Q: What does M06 give for Sr2LaTaO6 in C2/m?
A: The theoretical bandgap energy is 5.9 eV.

Q: What does DFT (r2SCAN) give for Pb3Zn2Sn3S8 in Cm?
A: The theoretical bandgap energy is 0.0 eV.

Task: estimate the DFT (PBEsol) result for Eu3Mg4Y in P4/mmm.
Answer: theoretical bandgap energy 0.0 eV

Q: What does LDA+U give for MgCdZn2O4 in R3m (+2% uniaxial strain along [0001], other dimensions held)?
A: The theoretical bandgap energy is 0.6 eV.

Task: estimate the DFT (PBEsol) result for Fe3Pd2Ni in C2/m (under 9 GPa).
Answer: theoretical bandgap energy 0.0 eV

Task: estimate the MS-PBEl result for ZrCrCu in P4/nmm (remark: not the ground state; doubtful).
Answer: theoretical bandgap energy 0.0 eV

Q: What does hybrid DFT (HSE06) give for Mn2MoN in P-6m2?
A: The theoretical bandgap energy is 0.0 eV.

Task: estimate the rev-vdW-DF2 result for WOCl2 in C2/m.
Answer: theoretical bandgap energy 0.0 eV

Task: estimate the mBJ result for Na4TeO5 in I4.
Answer: theoretical bandgap energy 4.2 eV

Q: What does DFT (LDA) give for V in Im-3m (-2% biaxial strain in the (111) plane)?
A: The theoretical bandgap energy is 0.0 eV.
In experiments on unstrained V (Im-3m), the band gap is 0 eV (a metal, no gap).

Task: estimate the GFN1-xTB (tight binding) result for NbSi3C4 in Amm2 (under 6 GPa).
Answer: theoretical bandgap energy 0.0 eV

Task: estimate the DFT (r2SCAN) result for Ti2Mn2VFeAl2 in P-4m2 (remark: doubtful).
Answer: theoretical bandgap energy 0.0 eV

Q: What does DFT (r2SCAN) give for Co3Pt4Cu5 in P3m1 (in the Co3Ag4Cu5 lattice)?
A: The theoretical bandgap energy is 0.0 eV.

Task: estimate the PBEsol+DMFT result for VTe in Cmcm ((001) biaxial strain, ε = +1%).
Answer: theoretical bandgap energy 0.0 eV

Q: What does DFT (LDA) give for Pb2GaNbO6 in Fm-3m?
A: The theoretical bandgap energy is 2.6 eV.

Task: estimate the BEEF-vdW result for Mo2In2C in P63/mmc ((0001) biaxial strain, ε = +2%).
Answer: theoretical bandgap energy 0.0 eV

Q: What does DFT (r2SCAN) give for Sc2Co3Ir3B4 in P6/mmm (+2.25% shear strain between [1-100] and [0001])?
A: The theoretical bandgap energy is 0.0 eV.

Task: estimate the hybrid DFT (HSE06) result for Ti2Ag in Cmmm.
Answer: theoretical bandgap energy 0.0 eV

Task: estimate the hybrid DFT (HSE06) result for pyrochlore Ca2Ta2O7 (uniaxial [111] strain of +1.6%, laterally clamped).
Answer: theoretical bandgap energy 3.7 eV

Task: estimate the r²SCAN+D3(BJ) result for CTe2 in P42/mnm (under 1.5 GPa).
Answer: theoretical bandgap energy 0.3 eV

Task: estimate the hybrid DFT (HSE06) result for UCdO4 in Cmmm (+0.8% uniaxial strain along [001]).
Answer: theoretical bandgap energy 3.9 eV

Task: estimate the hybrid DFT (HSE06) result for Ag3P11 in Cm.
Answer: theoretical bandgap energy 1.5 eV

Task: estimate the hybrid DFT (HSE06) result for In5AlP6 in Pm (+0.75% biaxial strain in the (010) plane).
Answer: theoretical bandgap energy 1.6 eV

Task: estimate the evGW@r²SCAN result for CaCoS2O8 in C2/m (under uniaxial strain of -0.5% in the [100] direction).
Answer: theoretical bandgap energy 8.0 eV

Q: What does MN15 give for CaLa2O4 in Fd-3m?
A: The theoretical bandgap energy is 6.6 eV.

Task: estimate the DFT (PBEsol) result for AlVO4 in Cmcm.
Answer: theoretical bandgap energy 3.1 eV

Task: estimate the r²SCAN+rVV10 result for Ag8Ni in I4/mmm ((001) biaxial strain, ε = -1.5%).
Answer: theoretical bandgap energy 0.0 eV

Q: What does r²SCAN+rVV10 give for rhombohedral graphite (C) (under 2 GPa)?
A: The theoretical bandgap energy is 0.0 eV.
In experiments on C (phase not stated) at ambient pressure, the band gap is 5.47 eV (indirect).

Task: estimate the PBEsol+SOC result for Ba2UCrO6 in Fm-3m.
Answer: theoretical bandgap energy 0.5 eV

Task: estimate the hybrid DFT (HSE06) result for V5AuC2 in Immm.
Answer: theoretical bandgap energy 0.0 eV

Q: What does revM11 give for Y3ScO6 in R3 (under uniaxial strain of -0.8% in the [0001] direction)?
A: The theoretical bandgap energy is 11.5 eV.

Task: estimate the optB88-vdW result for LaRuZn in P-62m.
Answer: theoretical bandgap energy 0.0 eV